SeI2 (space group P42/mnm); optB86b-vdW; atomic volume: 40.5 Å³/atom
Ti6ZnSn (space group P-6m2); DFT-r2SCAN; atomic volume: 17.1 Å³/atom
KAs4O6(N3) (space group P6/mmm); DFT-r2SCAN; atomic volume: 16.2 Å³/atom
orthorhombic Al2SnO5 (space group Pnnm, no. 58); DFT-HSE06; atomic volume: 12.5 Å³/atom
monoclinic Y6Sb5Te (space group C2/m, no. 12); DFT-r2SCAN; atomic volume: 29.8 Å³/atom
Zn2SeS (space group I-42d); DFT-r2SCAN; atomic volume: 21.1 Å³/atom
orthorhombic Sc5PS4 (space group Immm, no. 71); DFT-r2SCAN; atomic volume: 17.9 Å³/atom
orthorhombic Ni5Si2 (space group Cccm, no. 66); DFT-r2SCAN; atomic volume: 10.8 Å³/atom
rhombohedral PrInTe2 (space group R-3m, no. 166); r2SCAN+rVV10; atomic volume: 35.3 Å³/atom
Sb3AsTe3 (space group R-3m); r2SCAN+rVV10; atomic volume: 30.6 Å³/atom
orthorhombic bismuth selenide iodide (space group Pnma, no. 62); r2SCAN+rVV10; atomic volume: 33.0 Å³/atom [measured: volume 32.34 Å³/atom (293 K, diffraction)]
triclinic CoSeO4·5H2O (space group P-1, no. 2); r2SCAN+rVV10; atomic volume: 8.8 Å³/atom
monoclinic Cu11Mn13O32 (space group C2/m, no. 12); DFT-r2SCAN; atomic volume: 10.1 Å³/atom
orthorhombic GeTe3 (space group Pmm2, no. 25); rev-vdW-DF2; atomic volume: 30.5 Å³/atom
MgMn8Si10O30 (space group P1); DFT-r2SCAN; atomic volume: 11.5 Å³/atom
Na2MnTiS4 (space group P2/m); DFT-HSE06; atomic volume: 19.0 Å³/atom
Bi8Te3 (space group R-3m); rev-vdW-DF2; atomic volume: 35.3 Å³/atom
trigonal ordered ZnSe0.2S0.8 (space group P3m1, no. 156); r2SCAN+rVV10; atomic volume: 20.0 Å³/atom
orthorhombic NbMnP (space group Pnma, no. 62); DFT-r2SCAN; atomic volume: 13.5 Å³/atom
monoclinic Ba3Si2As4 (space group C2/c, no. 15); r2SCAN+rVV10; atomic volume: 30.2 Å³/atom [measured: volume 30.00 Å³/atom (diffraction)]
ScPdBi (space group P63/mmc); DFT-r2SCAN; atomic volume: 20.9 Å³/atom
monoclinic NiTeO4 (space group P2_1/c, no. 14); r2SCAN+U; atomic volume: 11.0 Å³/atom
tetragonal SrFeC (space group P4/nmm, no. 129); r2SCAN+rVV10; atomic volume: 18.1 Å³/atom
hexagonal Zr5NiSb3 (space group P6_3/mcm, no. 193); DFT-r2SCAN; atomic volume: 20.7 Å³/atom
tetragonal Ti2MoAu (space group P4/mmm, no. 123); DFT-r2SCAN; atomic volume: 16.2 Å³/atom
tetragonal SmRh2Ge2 (space group I4/mmm, no. 139); DFT-r2SCAN; atomic volume: 17.8 Å³/atom
cubic CoBe3 (space group Fm-3m, no. 225); DFT-r2SCAN; atomic volume: 8.2 Å³/atom
tetragonal ThCr4Al8 (space group I4/mmm, no. 139); DFT-r2SCAN; atomic volume: 16.5 Å³/atom
Fe5AlSi4 (space group P212121); DFT-r2SCAN; atomic volume: 11.2 Å³/atom
orthorhombic Ti2NbB4 (space group Imm2, no. 44); DFT-r2SCAN; atomic volume: 9.9 Å³/atom
L21 Cu2MnSn; DFT-PBEsol; atomic volume: 14.3 Å³/atom [measured: volume 14.72 Å³/atom (diffraction)]
monoclinic Gd3As2Te (space group C2/m, no. 12); DFT-r2SCAN; atomic volume: 27.0 Å³/atom